Computed values

Task: estimate the r2SCAN result for Ge2 Si1 Sn3 (P3m1, trigonal).
Answer: lattice constant a 4.298 Å, lattice constant c 21.29 Å, density 5.164 g/cm³, mean distance to the nearest neighbour 2.595 Å, shortest distance from Ge to its first shell of neighbours 2.402 Å and longest distance from Ge to its first shell of neighbours 2.667 Å

Task: estimate the HSE06 result for W1 Zr4 (I4/m, tetragonal).
Answer: bulk modulus 97 GPa

Task: estimate the PBEsol result for Mg6 Mn1 O8 (Fm-3m, cubic) (remark: doubtful: the differences between the cells may be largely numerical noise or rounding).
Answer: orbital moment of the most magnetic element -0.017 μB

Q: What does MS2 give for Li5 P1 Se1 (P4/mmm, tetragonal) (remark: doubtful)?
A: The hole mass (harmonic mean over directions) is 0.486 m_e.

Task: estimate the PBEsol result for platinum monoboride (Cmcm, orthorhombic).
Answer: theoretical band gap 0.00 eV

Task: estimate the TASK result for calcium molybdenum oxide (I4_1/a, tetragonal) (at 16 GPa) (remark: doubtful).
Answer: hole mass (harmonic mean over directions) 2.118 m_e

Q: What does PBEsol give for As1 Mn1 Pd5 (P4/mmm, tetragonal) (-1% biaxial strain in the (001) plane) (remark: not the ground state)?
A: The net moment is 0.00 μB/atom.

Task: estimate the r2SCAN result for Hg2 S3 Te1 Zn2 (Cm, monoclinic).
Answer: median energy of the optical transitions 4.496 eV

Task: estimate the PET-OMAD-S+D3(BJ) (machine-learned potential) result for Al1 As1 S1 Si1 (P3m1, trigonal) (remark: doubtful: it relaxed to a cell whose proportions differ from the given one's by over 8%).
Answer: volume 20.6 Å³/atom

Q: What does PBEsol give for Pd3 Sn1 Sr4 (Pmm2, orthorhombic)?
A: The energy of formation is -0.55 eV/atom.

Q: What does WC give for Ag2 P2 Yb1 (P-3m1, trigonal)?
A: The theoretical band gap is 0.00 eV.

Task: estimate the r2SCAN result for Hf3 Nb1 O8 (Cmmm, orthorhombic).
Answer: energy of formation -3.41 eV/atom

Task: estimate the MEAM (force field) result for VPd3 (P63/mmc).
Answer: bulk modulus 220 GPa
When VPd3 (I4/mmm) is measured, the bulk modulus is 180.3 GPa (ultrasonic sound velocities at 10 MHz).

Task: estimate the r2SCAN result for Ag3 Cu3 Pt1 (Cmcm, orthorhombic) (-0.5% biaxial strain in the (100) plane).
Answer: theoretical band gap 0.00 eV

Q: What does PBEsol give for Ni5 Ru4 (I4/m, tetragonal)?
A: The volume is 12.0 Å³/atom.

Task: estimate the r2SCAN result for Ru2PtPdNi4 (Pmm2) (-2% biaxial strain in the (010) plane).
Answer: theoretical band gap 0.00 eV

Task: estimate the r2SCAN result for In1 Ir1 O6 Sr2 (C2/m, monoclinic) (+1.5% biaxial strain in the (001) plane, other dimensions held).
Answer: mean distance to the nearest neighbour 2.111 Å, shortest distance from In to its first shell of neighbours 2.157 Å and longest distance from In to its first shell of neighbours 2.170 Å

Task: estimate the mBJ result for Mg1 Mn1 Mo2 O8 (P2, monoclinic) (+0.5% biaxial strain in the (010) plane).
Answer: net moment 0.42 μB/atom

Task: estimate the PBEsol+U result for I6 K2 Na1 U1 (Fm-3m, cubic).
Answer: largest spin moment on one atom 2.814 μB

Task: estimate the SevenNet-l3i5 (machine-learned potential) result for Ge3 Si4 Sn1 (Pmm2, orthorhombic) (+3% biaxial strain in the (010) plane) (remark: without LO-TO splitting).
Answer: top optical phonon 333 cm-1

Task: estimate the HSE06 result for Cl2 Hg1 N1 O3 Rb1 (P6_3/mmc, hexagonal).
Answer: theoretical smallest direct gap 5.040 eV

Task: estimate the HSE06 result for Nb5W4Mo (P4/mmm).
Answer: lowest optical phonon at the zone centre (negative if imaginary) 39.16 cm⁻¹

Q: What does PBEsol give for Al2 Ba2 O9 Sn1 Sr1 (P-3m1, trigonal) (+2.25% biaxial strain in the (0001) plane, other dimensions held)?
A: The density of states within about 0.4 eV of the Fermi level is 0.708 states/eV per atom, the energy relative to the unstrained cell is 12.55 meV/atom and the mean in-plane stress, positive in tension is 7.379 GPa.

Q: What does MACE-MPA-0 (machine-learned potential) give for Si1 V7 (I4/mmm, tetragonal)?
A: The lowest optical phonon at the zone centre (negative if imaginary) is 112.5 cm⁻¹.